PBE run on Mn4MgS6 (space group R-3), -1.2% biaxial strain parallel to (0001) finished: magnetic moment = 0.03 Bohr magnetons per atom
PET-MAD-S 1.6 (machine-learned potential) run on Zn3MgHg2Se6 (space group Cm) finished: bulk modulus B = 53 GPa
LDA run on Bi3Rb2 (space group Fmmm) (remark: doubtful: it includes the strain energy of another functional's geometry) finished: ΔH_f = -0.27 eV atom⁻¹
rev-vdW-DF2 run on ScBN2 (space group P-6m2), constrained to the AlBN2 lattice finished: DOS within ~0.2 eV of E_F = 0.410 states/eV per atom, Fermi velocity averaged over the Fermi surface = 2.565 10⁵ m/s
optB86b-vdW run on cubic perovskite lanthanum aluminate, +1% biaxial strain parallel to (001) finished: average volume per atom = 11.0 Å3/atom [measured: unstrained LaAlO3 (Pm-3m): volume 11.11 Å³/atom (diffraction)]
vdW-DF-C09 run on PdBi2 (space group I4/mmm) finished: lowest Γ-point phonon frequency excluding acoustic modes (imaginary reported as negative) = 46.07 cm-1
PBE run on SbAlSe2Te, isolated sheet, constrained to the SbScSe2Te lattice (remark: doubtful) finished: electron affinity χ = 4.49 eV
PBEsol run on CdSrF4 (space group P4/mmm), constrained to the SrPbF4 lattice (remark: without LO-TO splitting) finished: highest-frequency Γ mode without LO–TO splitting = 318 cm-1